DFT results

Calculations on Na₃RhSi (No. 129) with r²SCAN yield a solar-weighted absorptance of a planar surface of 38 %, a plasmonic quality factor −ε_1/ε_2 at 633 nm of 0.88, a R at 633 nm of 61 %, a daylight transmittance at a film thickness of 10 nm of 55 %, a ΔR between polarizations at 633 nm of 2 points and a mean imaginary relative permittivity ε″ due to interband transitions in the 800–2500 nm range of 21.6. Calculations on Ca₃Al₂Ge₄O₁₄ (No. 150) with r²SCAN, of the electrons alone, at long wavelengths yield a refractive index n of 1.795 and an optical birefringence of 0.023. With r²SCAN+rVV10, we obtain for MoO₂Cl₂·H₂O (No. 31) a mass density of 3.00 g/cm³, an energy relative to the most stable decomposition products of -5 meV per atom and an E_coh per atom of 4.18 eV atom⁻¹. With r²SCAN, we obtain for Li2Rh2PdZn (P-6m2) an E_f of -0.3 eV atom⁻¹. With r²SCAN, we obtain for Cs₂CaSiO₄ (No. 62) a V/N of 19 Å3/atom. With GGA-PBEsol, we obtain for TiVB4 (P6/mmm) a ρ(300 K) for 8 nm × 8 nm wire of 17.4 μΩ·cm. With r²SCAN, from the optical spectrum, we obtain for MgPdSn (No. 62) a plasma frequency of the conduction electrons of 5.02 eV. Calculations on KZr₂Te₆ (No. 71) with r²SCAN+rVV10, from the optical spectrum yield a plasma frequency of the conduction electrons of 4.07 eV. With r²SCAN+rVV10, we obtain for Ga2I3 (R-3) a V/N of 42 Å3/atom. Experiment gives Ga2I3 (P21/c) a volume of 37.40 Å³/atom (diffraction). Calculations on Cd₂P₂Se₆ (No. 148) with r²SCAN+rVV10 yield a V/N of 25 Å3/atom. Calculations on KNaCa₂(BO₃)₂ (No. 174) with r²SCAN (remark: without LO-TO splitting) yield a highest optical phonon frequency at Γ of 1223 cm-1. With r²SCAN+D4, we obtain for GaSeI (No. 156) a V/N of 30 Å3/atom. With r²SCAN, we obtain for half-Heusler LaPtBi (F-43m) a V/N of 28 Å3/atom. Calculations on SiOI₂ (No. 5) with r²SCAN+rVV10 yield an E_f of -1.3 eV atom⁻¹. Calculations on MoGa₄ (No. 229) with r²SCAN yield a magnetic moment of 0.0 μ_B/atom. Calculations on LaLuSc₂O₆ (No. 11) with r²SCAN yield an E_f of -3.8 eV atom⁻¹. Calculations on MgSbO(BO3) (Pnma) with r²SCAN+rVV10 yield a pressure dependence of the mean index of refraction d⟨n⟩/dP of 8.55 10⁻³ per GPa, a maximum stress-optic coefficient of 11.32 per TPa, a max. AOFM for longitudinal acoustic waves of 5.70 10⁻¹⁵ s³/kg and a largest Brillouin scattering figure of merit n⁷p²/ρv of 202.3 10⁻⁹ m² s/kg. Calculations on Eu2SnCl6 (P-62m) with r²SCAN yield a mass density of 4.75 g/cm³ and an E_coh per atom of 3.90 eV atom⁻¹. Calculations on ScOCl (P-6m2) with HSE yield a calculated minimum direct energy gap of 4.49 eV. Calculations on Tl₂ZnF₄ (No. 139) with DD-r²SCANH with spin-orbit coupling yield a calculated bandgap energy of 5.9 eV. With r²SCAN+D4, we obtain for GaOF (Pnma) a mass density of 5.16 g/cm³ and an energy relative to the most stable decomposition products of 28 meV per atom. Calculations on Ni₃GeSb (No. 187) with r²SCAN, for the best-conducting or the mean polarisation (remark: above a zero of ε1 at 2.30 eV that is too damped to count) yield a lowest plasmon resonance energy (max-conductivity or avg. polarization) of 19.39 eV. With r²SCAN+rVV10, we obtain for PbI2 (I41/amd) a magnetic moment of 0.0 μ_B/atom. Calculations on La₃Sn (No. 221) with r²SCAN+rVV10 yield a maximum on-site magnetic moment of 0.14 Bohr magnetons and an energy gain of the FM state over the most stable alternative spin configuration of 3 meV per magnetic atom. Calculations on TiO(C₄O₄) (No. 1) with r²SCAN+rVV10 yield a V/N of 11 Å3/atom. Calculations on HgIn₂S₄ (No. 227) with r²SCAN (remark: without LO-TO splitting) yield a highest optical phonon frequency at Γ of 351 cm-1. Calculations on LaCuGa₃ (No. 107) with anisotropic Eliashberg theory in PBEsol yield a critical temperature within the anisotropic Migdal–Eliashberg formalism of 0.1 K. With r²SCAN, we obtain for ScMoAs (No. 62) a magnetic moment of 0.0 μ_B/atom. With r²SCAN+rVV10, we obtain for Lu₂ScSe₄ (No. 65) a V/N of 24 Å3/atom. Calculations on YGaAl (No. 187) with r²SCAN yield a solar-weighted absorptance of a planar surface of 50 %, a plasmonic quality factor −ε_1/ε_2 at 633 nm of 0.00, a R at 633 nm of 42 % and a daylight transmittance at a film thickness of 10 nm of 27 %. Calculations on LiTiPd₂ (No. 123) with r²SCAN yield a solar-weighted absorptance of a planar surface of 44 %, a plasmonic quality factor −ε_1/ε_2 at 350 nm of 0.00, a R at 350 nm of 46 %, a daylight transmittance at a film thickness of 10 nm of 29 %, a ΔR between polarizations at 350 nm of 7 points and a principal plasma energy ratio ħω_p,mid/ħω_p,max of 1. With r²SCAN+rVV10, we obtain for Ga₄GeS₄ (No. 82) a static dielectric constant of 10.